Calculated properties

Ba2LaCu3O7 in Pmmm, +1.6% biaxial strain in the (001) plane
functional: GGA-PBEsol
distance from O to its farthest first-shell neighbor: 2.003 Å
strain along the (001) plane normal: -1.230 %

BiSbTe3 in Cc
functional: PET-MAD-S 1.6 (machine-learned potential)
modulus of rigidity (Hill average): 7.21 GPa
E_Hill: 18.88 GPa
Voigt-Reuss-Hill Poisson ratio ν_VRH: 0.310
polycrystalline longitudinal sound velocity: 1.977 km/s
polycrystalline shear wave velocity: 1.038 km/s
Debye temperature (elastic): 105.2 K

BaAl2HfO6 in P4/mmm
functional: r2SCAN+rVV10
orientationally averaged effective hole mass (harmonic average): 1.990 mₑ

Ag3Cu3Al2 in R-3m, under biaxial strain of -2.4% in the (0001) plane
functional: EAM (force field)
average volume per atom: 14.9 Å³/atom

rock-salt zirconium(III) nitride in Fm-3m, P = 10 GPa
functional: GGA-PBE
unit-cell parameter a: 4.540 Å
crystal density: 7.470 g/cc
mean nearest-neighbour distance: 2.270 Å
⟨d⟩ from the Zr site to its 6 NNs: 2.270 Å
experiment: ZrN (NaCl type, Fm-3m) at ambient pressure: a = 4.567 Å; ZrN (cubic, Fm-3m) at ambient pressure: density 7.32 g/cm³ (293 K)

TaVN2 in P3m1, uniaxial strain ∥ [0001]: -3%, transverse dimensions constant
functional: LDA
electronic density of states near the Fermi level (within about 0.4 eV): 0.542 states/eV per atom

Pt2Re2Se7Te in Pm
functional: PBE+D3(BJ)
⟨d⟩ from the Pt site to its 6 NNs: 2.553 Å

BaSrZr2O6 in Amm2
functional: r²SCAN
remark: doubtful: it includes the strain energy of another functional's geometry
formation energy per atom: -3.58 eV/atom

Hf4ZrCN4 in Imm2, under biaxial strain of -0.8% in the (001) plane
functional: r²SCAN
distance from C to its farthest first-shell neighbor: 2.292 Å
strain along the (001) plane normal: 0.508 %

Li2Al2Se3Te in C2
functional: PET-MAD-S 1.6+D3(BJ) (machine-learned potential)
modulus of rigidity (Hill average): 19.10 GPa
E_Hill: 48.98 GPa

Heusler MnNi2Ge
functional: GGA-PBEsol
unit-cell parameter a: 5.715 Å
crystal density: 8.716 g/cc
mean nearest-neighbour distance: 2.475 Å
distance from germanium to the closest atom in its first coordination shell: 2.475 Å
distance from Ge to its farthest first-shell neighbor: 2.475 Å
experiment: a = 5.822 Å (L2_1 Heusler, cubic, 300 K, x-ray diffraction)

HfSnSe2Te2 in P2/m
functional: rVV10
crystal density: 6.420 g/cc
mean nearest-neighbour distance: 2.826 Å
unit-cell parameter a: 6.977 Å
lattice constant b: 3.884 Å
lattice parameter c: 7.223 Å
cell angle beta (conventional cell): 110.2 deg

Ga3LuO6 in Cm
functional: r²SCAN
orientationally averaged effective hole mass (harmonic average): 1.265 mₑ

MgZnO2 in R-3m
functional: GGA-PBEsol
calculated band gap: 2.11 eV
experiment: MgZnO2 (alloy, P63mc): band gap 4.5 eV (film)

CoNiSi4 in R-3m, under biaxial strain of +1% in the (10-10) plane
functional: GGA-PBEsol
unit-cell parameter a: 3.755 Å
lattice parameter c: 37.44 Å
crystal density: 4.967 g/cc
mean nearest-neighbour distance: 2.288 Å
distance from cobalt to the closest atom in its first coordination shell: 2.262 Å
distance from Co to its farthest first-shell neighbor: 2.332 Å

AgP2BiSe6, 2D sheet, biaxial strain ε_∥ = +1.5%
functional: GGA-PBE
E_vac − E_VBM: 5.65 eV

SnC3 in P-4m2
functional: PET-OMAD-S (machine-learned potential)
modulus of rigidity (Hill average): 119.4 GPa
E_Hill: 298.9 GPa
elastic constant C11: 346.3 GPa
elastic constant C12: 70.07 GPa
elastic constant C13: 145.7 GPa
elastic constant C33: 421.3 GPa

w-boron nitride, -1.6% uniaxial deformation along [11-20]
functional: GGA-PBE
remark: without LO-TO splitting
highest optical phonon frequency at Γ: 1120 cm^-1
experiment: unstrained BN (hexagonal, AA' stacking, P63/mmc): highest zone-centre phonon 1366 cm⁻¹ (Raman spectroscopy)

PbSrTi2O6 in Amm2
functional: GGA-PBE
remark: doubtful
orientationally averaged effective hole mass (harmonic average): 0.946 mₑ

InGaAsSb in R3m
functional: GGA-PBEsol
unit-cell parameter a: 4.314 Å
lattice parameter c: 21.11 Å
crystal density: 5.580 g/cc
mean nearest-neighbour distance: 2.547 Å
distance from antimony to the closest atom in its first coordination shell: 2.643 Å
distance from Sb to its farthest first-shell neighbor: 2.822 Å

SnGe2O6 in C2/c, under biaxial strain of -0.5% in the (001) plane
functional: PET-MAD-S 1.6 (machine-learned potential)
strain energy: 0.335 meV/atom
average in-plane normal stress (+ tensile, − compressive): -0.856 GPa

SiGeO4 in I41md, -1% uniaxial deformation along [001]
functional: GGA-PBEsol
softest optical mode frequency at q = 0 (negative if unstable): 180.1 cm^-1

Zr8C3N5 in C2/m, C2/m configuration, 54% heteroatomic pairs
functional: GGA-PBEsol
electronic density of states near the Fermi level (within about 0.4 eV): 0.270 states/eV per atom
energy relative to the ordered Cm structure: -9.597 meV/atom

AgBS2 in Pmc21
functional: rev-vdW-DF2
average volume per atom: 19.1 Å³/atom